Computed values

| compound | space group | case | theory | remark | result | measured |
|---|---|---|---|---|---|---|
| N5Zr6 | I4/mmm | - | anisotropic Eliashberg theory in r2SCAN | - | superconducting transition temperature from anisotropic Eliashberg theory with the r2SCAN functional 23.1 K | - |
| PbTe2 | Pa-3 | temperature: 300 | Boltzmann equation in the hybrid HSE06 | - | HSE06-BTE ⟨κ_l⟩ at 300 K 0.46 W/(m K); lowest directional lattice thermal conductivity at 300 K from the Boltzmann transport equation with HSE06 0.46 W/(m K); ratio of maximum to minimum directional lattice thermal conductivity at 300 K from the Boltzmann transport equation with HSE06 1.00; avg. phonon linewidth/frequency (300 K, BTE, HSE06) 6.59 % | - |
| C15 ErPt2 (100) surface | - | - | r2SCAN | - | work function 3.72 eV | - |
| Nb2SeTa | P4/nmm | - | PBEsol | - | K_0 84 GPa | - |
| OsRu3Sn2TaY | Pmm2 | - | r2SCAN | - | cell volume per atom 16.9 Å^3/atom | - |
| monoclinic HfO2 | - | - | r2SCAN | - | ρ 10.10 g/cm³; ΔE vs. competing phases -389 meV per atom; energy of cohesion 7.82 eV/atom | density 10.108 g/cm³ (monoclinic, baddeleyite type, 298 K, X-ray density), cohesive energy 7.81 eV per atom (monoclinic, atomization enthalpy at 298 K, thermochemical cycle) |
| Li2HfTiRhIrGeSi | R3m | - | r2SCAN | - | G 81 GPa; Young modulus 208 GPa | - |
| CsRbPbSi | I41/a | - | r2SCAN | - | K_0 13 GPa | - |
| rock-salt InN | Fm-3m | - | phonons at Γ and the response to a field (r2SCAN) | - | ε_s (AMSET input) 34.5; polar phonon effective energy ħω_eff 69 meV | - |
| As4BrCl4Ga4Ge2H5 | P3m1 | - | HSE06 | - | calculated direct band gap 1.37 eV; calculated E_g (with SOC) 1.25 eV | - |
| Bi3Na4 | I4/mmm | - | vdW-DF3-opt2 | - | E_form -0.28 eV/atom | - |
| HgSe2Zn | Pna21 | temperature: 300 | r2SCAN | - | κ_L along c at 300 K (r2SCAN-BTE) 0.79 W/(m K) | - |
| CaLa3O14Rh4 | R-3m | - | r2SCAN | the magnetic order is undecided | net magnetization 0.23 μ_B/atom | - |
| wurtzite AlAs | P63mc | - | evGW0 | - | calculated electronic band gap 2.83 eV | AlAs (F-43m): band gap 2.16 eV |
| AsNaS4Zn | I-4 | - | DD-RSH-CAM with spin-orbit coupling | - | calculated electronic band gap 4.23 eV | - |
| UNi3 | P63/mmc | - | r2SCAN, from the Fermi surface | - | average plasma frequency ω_p 2.33 eV | - |